HSE06@PBE gives rhombohedral Ge2O3H2 (R-3, rhombohedral) (+2.25% shear, axes [11-20] and [1-100]) a computed band gap E_g of 6.0 eV.

PBE+D3(BJ) gives Zn4SnSiO8 (F-43m) a computed band gap E_g of 1.4 eV.

PBE gives monoclinic Pt8GeSi7 (Pm, monoclinic) (+3% shear, axes [100] and [001]) a computed band gap E_g of 0.0 eV.

GW (G₀W₀@PBE) predicts that HfTiO4 (I-4m2) has a computed band gap E_g of 3.9 eV. When HfTiO4 (orthorhombic, Pbcn) is measured, the optical gap is 3.42 eV (film, as deposited, indirect allowed transition, XPS Hf:Ti 0.48:0.52, optical absorption).

GW (G₀W₀@PBE) predicts that WMoS4 (P-6m2) (+2% uniaxial strain along [1-100]) has a computed band gap E_g of 1.3 eV. In the lab, unstrained WMoS4 (alloy, P63/mmc) shows a band gap of 1.4 eV (photoluminescence at ambient conditions).

HSE06@PBE predicts that HfSSe (P3m1) has a computed band gap E_g of 1.3 eV.

HSE06 predicts that monoclinic In3Ga3As5Sb (Pm, monoclinic) (+1.5% shear, axes [001] and [010]) (remark: doubtful: the gap is so narrow that the bands may be crossed or inverted) has a computed band gap E_g of 0.1 eV.

HSE06@PBE predicts that orthorhombic Al2InN3 (Cmc21, orthorhombic) ((001)-plane biaxial strain: +3%) has a computed band gap E_g of 2.9 eV.